DFT results

At the PBEsol+DMFT at 600 K level, Li₂CrTi₃N₆ [Pm, No. 6] (double counting: following, bands: pbesol, kelvin: 600) shows a magnetic-ion share of the DMFT DOS at the gap edge where that share is smaller (0 if gapless or if a wide band sets the gap) of 52 %. According to r²SCAN, Pd₃AgGe [P4/nmm, No. 129] has a density of 10.21 g/cm^3, a decomposition energy (negative if stable) of 25 meV per atom, a cohesion energy of 4.15 eV atom⁻¹ and a N(E_F) of 0.28 per eV per atom. According to r²SCAN+rVV10, Bi₂NbO₅ [P2, No. 3] has a formation energy from the elements of -2.00 eV atom⁻¹. According to r²SCAN+DMFT at 600 K with a fixed double counting, paramagnetic, FeRu₂RhAl₅ [Cmcm, No. 63] (double counting: fixed, bands: r2scan, kelvin: 600) has a paramagnetic DMFT band gap of 0.0 eV, an effective mass enhancement from dynamical mean-field theory of 1.50, a DMFT Sommerfeld coefficient per mole of formula units of 13.7 mJ/(mol K²), a DMFT long-time local moment along one axis in the paramagnetic state, maximum over sites of 0.60 μ_B and a highest DMFT-calculated instantaneous local moment along the quantization axis of 1.70 μ_B. According to r²SCAN, ScRuN [Pmma, No. 51] has a formation energy from the elements of -1.39 eV atom⁻¹. According to PBEsol+DMFT at 600 K with a fixed double counting, paramagnetic, La₂Co₄Cu₅Ag [Cmmm, No. 65] has an effective mass enhancement from dynamical mean-field theory of 2.45, a DMFT Sommerfeld coefficient per mole of formula units of 121.5 mJ/(mol K²) and a DMFT long-time local moment along one axis in the paramagnetic state, maximum over sites of 0.91 μ_B. According to r²SCAN, L21 Co₂VGa has a cell volume per atom of 11.7 Å3/atom. Experiment gives it a volume of 12.08 Å³/atom (diffraction). At the r²SCAN level, Sc₃Co₃Ge₂As [P6̄2m, No. 189] shows a formation energy from the elements of -0.73 eV atom⁻¹. At the r²SCAN+U level, BaNi₂HfO₆ [Immm, No. 71] shows a magnetic moment of 0.00 μ_B/atom. At the r²SCAN level, Sr3NiZn2Sb4 [Cm] shows a calculated E_g of 0.00 eV. According to r²SCAN, Ba₂La₃Ti₂Nb₂O₁₅ [P3̄c1, No. 165] (remark: the magnetic order is undecided) has a magnetic moment of 0.04 μ_B/atom. According to r²SCAN+rVV10, Pb₆CuTi₅O₁₇ [P4mm, No. 99] has a cell volume per atom of 13.2 Å3/atom. At the r²SCAN+rVV10 level, BiRhRuO₆ [P312, No. 149] shows a formation energy from the elements of -1.12 eV atom⁻¹. According to r²SCAN, Li₂Ti₂Te₃ [P6₃/mmc, No. 194] has a cell volume per atom of 23.5 Å3/atom. At the r²SCAN level, SrTiSi₄N₇ [P6₃mc, No. 186] shows a shear modulus μ of 117 GPa and an elastic modulus (E) of 295 GPa. At the the learned potential PET-MAD, at its own relaxed structure and not DFT's level, SrZr₂O₅ [Pnma, No. 62] shows a mean atomic volume of the MLFF-optimized structure of 13.68 Å3/atom, a MLFF-predicted E_form after MLFF relaxation of -3.528 eV atom⁻¹ and a MLIP energy above competing phases (MLIP-relaxed structures) of 139 meV per atom. At the r²SCAN+U+rVV10 level, SnVO₂ [P3̄, No. 147] (remark: the magnetic order is undecided) shows a magnetic moment of 0.47 μ_B/atom. According to r²SCAN, Fe₂GeO₅ [C2/c, No. 15] has a largest local moment of 3.72 μ_B, a volume magnetization μ_0M of 0.00 T and an energetic preference for ferromagnetism over the lowest-lying alternative ordering of -215 meV per magnetic atom. At the HSE06 level, CuGaAlPN4 [I-4] shows a calculated minimum direct band gap of 3.41 eV and a calculated SOC-corrected band gap of 2.83 eV. At the r²SCAN+U level, Cu₂SnO₄ [P1̄, No. 2] shows a formation energy from the elements of -1.13 eV atom⁻¹. At the r²SCAN level, Y₃ScP₄ [R3̄m, No. 166] shows a formation energy from the elements of -1.81 eV atom⁻¹. According to HSE06, BaSr₂Tc₂O₇ [I4/mmm, No. 139] has a calculated minimum direct band gap of 3.08 eV, a density of 6.33 g/cm^3 and a decomposition energy (negative if stable) of -6 meV per atom. At the r²SCAN+rVV10 level, CoCu₂GeAs₃ [P4/nmm, No. 129] shows a formation energy from the elements of 0.03 eV atom⁻¹. At the r²SCAN+U level, NiWSiO₆ [P1̄, No. 2] shows a cell volume per atom of 11.5 Å3/atom.